DFT results

crystal  symmetry  system  measured  method  remark  result
(010) AlGa3P3As surface  Cm  7.9 Å thick  -  HSE06@PBE  -  E_vac − E_VBM 5.8 eV
zinc-blende MgSe  F-43m  (110) surface, 10.5 Å film  -  rSCAN  -  E_vac − E_CBM 3.2 eV
MgZnLa4O8  Cmmm  -  -  DFT-PBEsol  doubtful  direction-averaged hole mass m_h (harmonic mean) 1.711 mₑ
AlIn4As5  R3m  -  -  PET-OMAD-S (machine-learned potential)  without LO-TO splitting  highest optical phonon frequency at Γ 347 1/cm
FeB-type titanium monosilicide  Pnma  Mg dopant on a Ti site, 6.25% Mg-doped  -  DFT (LDA)  -  near-Fermi-level density of states (DOS, window half-width ≈ 0.4 eV) 0.435 states/eV per atom
Hg2Cd2SeTe3  P3m1  -  -  PET-OMat-S (machine-learned potential)  -  bulk modulus B 35 GPa
(110) Nowotny–Juza CdLiAs surface  -  11.2 Å thick  -  PET-MAD-S 1.6 (machine-learned potential)  -  surface energy σ 0.6 J/m²
TiZrSr2O6  I4/m  Cl dopant on an O site (6-fold site), substitution level 1/24  -  optB88-vdW  doubtful: it includes the strain energy of another functional's geometry  energy of substitution 4.0 eV
Al5NiPt2Ru2  P4mm  -  -  DFT-PBE  -  a 3.076 Å; unit cell dimension c 14.53 Å
Mo  Im-3m  (111) surface, 9.9 Å film  -  DFT-PBE  -  near-Fermi-level density of states (DOS, window half-width ≈ 0.2 eV) 0.744 states/eV per atom
Mo3WSe8  Pmm2  neutral Se antisite on the Mo site (site 2 of 3), cell size N_atoms = 24  -  DFT-HSE06  doubtful  net spin magnetisation per cell 0.500 μB; maximum atom-resolved spin moment 0.233 μB
GaSb (gallium(III) antimonide)  -  -  a = 6.096 Å (zincblende, 300 K)  DFT-PBE  -  a 6.215 Å